Computed values

ordered Mg₀.₇₅Zn₀.₂₅O [Pm3̄m]; rigid-ion Morse (force field); volume 9.4 Å³/atom
SnNbGe₂ [P4̄m2]; RPBE; elastic Debye temperature 122.4 K
PbHfO3 [P4mm]; HSE06 hybrid DFT; calculated smallest direct gap 3.751 eV; vs experiment: PbHfO3 (perovskite, Pbam): band gap = 3.4 eV (optical measurement)
SiGe [I-4m2]; GFN1-xTB (tight binding) (remark: without LO-TO splitting); highest zone-center phonon frequency 167 cm-1; vs experiment: Si0.5Ge0.5 (diamond-type random alloy, Fd-3m): highest zone-centre phonon = 490 cm⁻¹ (film, 300 K, Raman scattering)
ordered YTa₀.₅Nb₀.₅O₄ [Pnc2]; GGA-PBEsol; volume 12.6 Å³/atom
PtPd₂NiSi₄ [Pm], under biaxial strain of +1.5% in the (001) plane; GGA-PBEsol; calculated band gap 0.00 eV
Nb₃ZrCN₃ [Pm], under biaxial strain of +2.4% in the (001) plane; GGA-PBE; density of states within about 0.2 eV of the Fermi level 0.439 states/eV per atom
ordered W₀.₅Mo₀.₅S₂ [P6̄m2], cell parameters taken from WMoSe₄; HSEsol; calculated band gap 0.76 eV; vs experiment: unstrained W0.5Mo0.5S2 (alloy, P63/mmc): band gap = 1.4 eV (photoluminescence at ambient conditions)
Ba₄SbNbS₈ [C2/m]; PET-OMat-S (machine-learned potential); volume 28.4 Å³/atom
NbMo₃Se₈ [Pmm2], [001] axis strained by +3%, remaining dimensions unchanged; r2SCAN+D3(BJ); density of states within about 0.4 eV of the Fermi level 0.252 states/eV per atom; energy relative to the unstrained cell 9.365 meV/atom; uniaxial stress, positive in tension 4.868 GPa
ordered SrZr₀.₅Ti₀.₅O₃ [P4mm]; GGA-PBE; formation energy -3.22 eV/atom
ordered BaZr₀.₅Ti₀.₅O₃ [P4/mmm], under biaxial strain of -1% in the (110) plane; GGA-PBE; strain normal to the (110) plane 0.648 %